First-principles data

| Formula | Space group | Case | measured | Theory | Remark | Result |
|---|---|---|---|---|---|---|
| PbSnF6 | R-3 | - | - | r2SCAN+rVV10 | - | density 6.95 g cm⁻³; formation energy with respect to competing phases -50 meV atom⁻¹; cohesive energy per atom 4.22 eV/atom |
| B2 IrZr(111) surface | - | - | - | DFT-r2SCAN | - | γ_surf 1.55 J m-2 |
| yttrium oxytungstate | Ccce, orthorhombic | - | Y2WO6 (P21/m): density 6630 kg/m³ | DFT-r2SCAN | - | density 6.55 g cm⁻³; formation energy with respect to competing phases 48 meV atom⁻¹; cohesive energy per atom 6.97 eV/atom |
| W₂MoReC₄ (tungsten molybdenum rhenium carbide) | P3m1, trigonal | (101̄0) face | - | RPBE | - | adsorption energy of intact N₂ (RPBE) -0.80 eV |
| IrAlSi | F-43m | (111) surface | - | learned potential, on a structure that it relaxed and DFT didn't | - | MLIP adsorption energy of C (MLIP-relaxed structure, no DFT relaxation) 2.73 eV; E_ads of CH₃ (MLIP energy and geometry, no DFT relaxation) 0.08 eV; MLIP adsorption energy of C relative to that of CH₃ (MLIP-relaxed structure, no DFT relaxation) 2.65 eV |
| ZrTi₂Ge (zirconium titanium germanide) | Cmcm, orthorhombic | Heᵢ center | - | DFT-r2SCAN | - | binding energy (BE) of one additional He atom -2.54 eV; partial atomic volume of a single added He atom 5.1 Å³; ΔM_tot of the cell on adding one He atom 0.02 Bohr magnetons |
| LaTiSbO6 | P312 | (2-1-12) surface, against: Si | - | HSE06, with the vacuum from r2SCAN+rVV10 | - | ionisation energy calculated with HSE06 8.35 eV; HSE06 electron affinity 3.64 eV |
| YAl₄ intermetallic | Cmmm, orthorhombic | - | - | DFT-r2SCAN | - | volume 19.3 Å^3/atom |
| NiGeTe(100) surface | P2₁/c, monoclinic | - | - | learned potential, on a structure that it relaxed and DFT didn't | - | MLIP adsorption energy E_ads of H at the MLIP-relaxed geometry 0.04 eV; adsorption energy E_ads of CO (structure optimized and energy computed with a machine-learning interatomic potential) -0.60 eV; hydrogen adsorption energy minus CO adsorption energy, relaxed and evaluated with a machine-learning interatomic potential 0.64 eV |
| Si: the Si(001) surface with 1 B, 1 Cl and 4 H added, structure 7bedd4 | - | - | - | Our DFT code (PBEsol) | - | energy relative to the starting structure -0.34 eV |
| Th₅GeS₄(112) surface | I4/mmm, tetragonal | - | - | DFT-PBE | - | γ_surf 0.95 J m-2 |
| SmNi2P2 | I4/mmm | (103) surface | - | PET-MAD | - | non-dissociative CH₄ adsorption energy for structures optimised and evaluated with a machine-learning interatomic potential -0.26 eV |
| Y₂CaCF₄ | R3̄m, rhombohedral | - | - | DFT-r2SCAN | - | density 4.47 g cm⁻³; cohesive energy per atom 5.95 eV/atom |
| Y2O2Se | P-3m1 | - | - | DFT-HSE06 | - | net spin moment 0.00 Bohr magnetons per atom |
| ThNdP₃Se | P2₁/m, monoclinic | - | - | DFT-PBEsol | - | formation enthalpy -1.30 eV/atom |
| La3Sn | I4/mmm | (100) surface | - | DFT-PBE | - | γ_surf 0.75 J m-2 |
| lithium beryllium silicate | C222₁, orthorhombic | - | - | DFT-r2SCAN | - | formation enthalpy -2.82 eV/atom |
| TiZrN₂Br₂(010) surface | P2/c, monoclinic | - | - | r2SCAN+rVV10 | - | ionization potential (IP) 6.66 eV |
| 10^17.5 cm⁻³ Mg-doped CuScO₂ from growth at 1100 °C, Cu share 1 and anion share 0.8 | - | - | - | VASP (PBEsol with hybrid band edges) | - | acceptor ionisation energy 0.256 eV |
| PbZrO3 | Ima2 | - | - | DFT-HSE06 | - | calculated band gap 3.88 eV |
| SrZnOSe | P63mc | - | - | DFT-r2SCAN | - | density 4.98 g cm⁻³; formation energy with respect to competing phases 0 meV atom⁻¹; cohesive energy per atom 4.16 eV/atom |
| PbLa₂I₂ (lead lanthanum iodide) | P3̄m1, trigonal | - | - | DFT-HSE06 | - | calculated band gap 0.45 eV |
| TaCdAsO₆ | P312, trigonal | - | - | r2SCAN+rVV10 | - | density 7.24 g cm⁻³; formation energy with respect to competing phases 77 meV atom⁻¹; cohesive energy per atom 5.37 eV/atom |
| cubic BN, doped with 10^18.7 cm⁻³ Be, grown at 1700 °C with anion share 1 and 10^−3.5 bar of hydrogen, annealed at 575 °C | - | - | - | VASP (PBEsol) | hydrogen from H2 or its compound with the anion, whichever gives it the lower chemical potential; in holes, at the solubility limit | base-10 logarithm of the doping limit per cm³ 19.92 |
| MoC/HfO₂/SiO₂ interface model with HfO₂ and SiO₂ thicknesses of 1.8 and 0.4 nm, 2 Al in its cap plane and 2 N in its oxygen plane | - | - | - | drift-diffusion with the PBEsol barrier (HSE06 oxide band edges) | - | threshold voltage V_th 0.407 V; channel sheet carrier density 5.82 10¹²/cm² |
| Mg₂CuO₂Cl | R3̄m, rhombohedral | - | - | DFT-r2SCAN | - | volume 13.8 Å^3/atom |
| GaAs (dopant: Be, doping density: 10^19/cm³, growth: 1000 °C at anion share 0.7) | - | - | - | Our DFT code (r2SCAN) | - | decimal logarithm of the hole number density per cubic centimetre 19.00; log₁₀(compensating charge density/cm⁻³) 15.26; log₁₀ solid solubility (cm⁻³) 20.72; supersaturation of the dopant -0.978 eV |
| CsCl-type LiPd | Pm-3m | - | volume 13.31 Å³/atom (diffraction) | DFT-r2SCAN | - | volume 13.0 Å^3/atom |
| copper aluminum sulfide | R3m, rhombohedral | - | CuAlS2 (I-42d): band gap 3.4 eV | HSE06+D3 | - | calculated band gap 0.97 eV |
| Pd₂TiAl intermetallic | P6₃/mmc, hexagonal | (101̄2) face | - | DFT-r2SCAN | - | γ_surf 1.74 J m-2 |
| Zr₂Ir₆Pt₇Al₅ intermetallic | P4/mmm, tetragonal | (113) face | - | DFT-r2SCAN | - | γ_surf 2.34 J m-2 |
| Li₄ZnS₃ (lithium zinc sulfide) | Imm2, orthorhombic | - | - | DFT-r2SCAN | - | density 2.32 g cm⁻³; formation energy with respect to competing phases 22 meV atom⁻¹; cohesive energy per atom 3.44 eV/atom |